First-principles data

[r2SCAN meta-GGA] La2PtSi (space group Amm2): mean atomic volume = 25.9 A^3/atom
[r2SCAN+rVV10] orthorhombic YInO3 (yttrium indium oxide) (space group Pnma, orthorhombic): mean atomic volume = 12.8 A^3/atom; vs experiment: YInO3 (P63cm): volume 13.86 Å³/atom (diffraction)
[r2SCAN+rVV10] monoclinic ordered CuGa0.5Al0.5O2 (space group P2/m, monoclinic): mean atomic volume = 10.3 A^3/atom
[r2SCAN+rVV10] rhombohedral CN (space group R-3m, rhombohedral): mean atomic volume = 10.9 A^3/atom
[r2SCAN+rVV10] hexagonal CdTe (cadmium telluride) (space group P6222, hexagonal): mean atomic volume = 30.8 A^3/atom; vs experiment: CdTe (F-43m): volume 34.01 Å³/atom (diffraction)
[r2SCAN+U] Cu32Cd15MnO64 (space group I-4): mean atomic volume = 10.6 A^3/atom
[r2SCAN+rVV10] tetragonal Y5SbTe4 (space group I4/mmm, tetragonal): mean atomic volume = 29.2 A^3/atom
[r2SCAN meta-GGA] cubic Co16ZnSi15 (space group Fm-3m, cubic): mean atomic volume = 10.5 A^3/atom
[HSE06 hybrid DFT] orthorhombic YInN2 (space group Pna21, orthorhombic): mean atomic volume = 16.6 A^3/atom
[DFT (PBEsol)] tetragonal Ti4AlGe7 (space group I-4m2, tetragonal): mean atomic volume = 15.6 A^3/atom
[r2SCAN+rVV10] α-scandium: mean atomic volume = 24.7 A^3/atom; vs experiment: volume 24.81 Å³/atom (diffraction)
[r2SCAN meta-GGA] trigonal Ba3CdNb2O9 (barium cadmium niobate) (space group P-3m1, trigonal): mean atomic volume = 14.6 A^3/atom
[r2SCAN meta-GGA] trigonal Ba3O2Br (space group P-3m1, trigonal): mean atomic volume = 25.2 A^3/atom
[r2SCAN meta-GGA] orthorhombic Pr2TeO6 (space group P212121, orthorhombic): mean atomic volume = 14.8 A^3/atom
[HSE06 hybrid DFT] monoclinic Sr2ErBiO6 (space group P21/c, monoclinic): mean atomic volume = 14.6 A^3/atom
[r2SCAN meta-GGA] Lu8ZnAl4O18 (space group P21), no spin: mean atomic volume = 12.8 A^3/atom
[r2SCAN meta-GGA] tetragonal SrAl2Te4 (space group P4/nbm, tetragonal): mean atomic volume = 33.8 A^3/atom
[r2SCAN meta-GGA] Mg3RuO6 (space group R3): mean atomic volume = 10.3 A^3/atom
[r2SCAN meta-GGA] NaHf3N4 (space group Cmmm): mean atomic volume = 11.7 A^3/atom
[HSE06 hybrid DFT] triclinic La8Ga7VO24 (space group P-1, triclinic): mean atomic volume = 11.8 A^3/atom
[r2SCAN meta-GGA] tetragonal Nb3Cu2 (space group I4/mmm, tetragonal): mean atomic volume = 15.7 A^3/atom
[DFT (PBEsol)] TiTa2Se4 (space group C2/m): mean atomic volume = 19.1 A^3/atom
[r2SCAN meta-GGA] orthorhombic Al4SiC4 (space group Pnma, orthorhombic): mean atomic volume = 11.2 A^3/atom; vs experiment: Al4SiC4 (P63mc): volume 11.20 Å³/atom (298 K, diffraction)
[HSE06 hybrid DFT] triclinic SiTe8S7O32 (space group P1, triclinic): mean atomic volume = 15.8 A^3/atom
[HSE06 hybrid DFT] monoclinic LaPr3Ga4O12 (space group Pm, monoclinic): mean atomic volume = 11.7 A^3/atom
[r2SCAN meta-GGA] trigonal Ba5Nb4O15 (space group P-3m1, trigonal), no spin: mean atomic volume = 14.4 A^3/atom; vs experiment: Ba5Nb4O15 (P-3m1): volume 14.28 Å³/atom (298 K, diffraction)
[r2SCAN meta-GGA] L21 Fe2TiAl: mean atomic volume = 12.4 A^3/atom
[r2SCAN meta-GGA] cubic BiMg2O4 (space group Fd-3m, cubic): mean atomic volume = 12.3 A^3/atom
[r2SCAN meta-GGA] monoclinic ZnZrNb2O8 (space group P2/c, monoclinic): mean atomic volume = 11.6 A^3/atom
[r2SCAN meta-GGA] tetragonal Sc3Sb2Te (space group I4/mmm, tetragonal): mean atomic volume = 25.5 A^3/atom
[r2SCAN+rVV10] orthorhombic ScPd2Au (space group Pmmn, orthorhombic): mean atomic volume = 16.3 A^3/atom
[r2SCAN+rVV10] rhombohedral ordered KBr0.5Cl0.5 (space group R-3m, rhombohedral): mean atomic volume = 32.6 A^3/atom